DFT results

CMo$_2$P (#194) by DFT-PBEsol -> lowest zone-centre optic mode frequency (negative when imaginary) 84.89 cm^-1
1T-hafnium(IV) sulfide, +1.5% biaxial strain in the (0001) plane by DFT (LDA) -> calculated bandgap energy 0.8 eV [measured: unstrained HfS2 (1T layered, P-3m1): band gap = 2.0 eV]
BiHgOSe (#5) by DFT-r2SCAN -> mean first-shell distance at the Se site 2.535 Å
Pt3Pd (Pm-3m) by DFT-PBEsol -> volume 15 Å³/atom
AlRbTe$_2$ (#15) by mBEEF (remark: doubtful: it relaxed to a cell whose proportions differ from the given one's by over 8%) -> volume 41 Å³/atom
Ca2PdSn (P4/mmm) by DFT-r2SCAN -> volume 25 Å³/atom
B$_4$In$_2$N$_3$P$_3$ (#21) by TM -> DOS within ~0.4 eV of E$_F$ 0.168 states/eV per atom
Hf$_3$Se$_6$TaTe$_2$ (#10) by rVV10 -> volume 26 Å³/atom
Al4BAs5 (R3m) by DFT (LDA) -> calculated bandgap energy 0.5 eV
HfIn$_3$Ir$_3$Mg$_3$Zr$_2$ (#44) by DFT (LDA) (remark: doubtful: it includes the strain energy of another functional's geometry) -> formation energy referenced to the F$\bar{4}$3m phases of MgZrIrIn and MgHfIrIn -0.511 meV/atom
In$_5$N$_4$P (#160), -1.5% uniaxial strain along [0001] by DFT-PBEsol -> DOS within ~0.2 eV of E$_F$ 0.065 states/eV per atom, strain energy 2.160 meV/atom, uniaxial stress σ (positive in tension) -2.606 GPa
FrLi$_3$S$_2$ (#164) by DFT-PBEsol -> volume 32 Å³/atom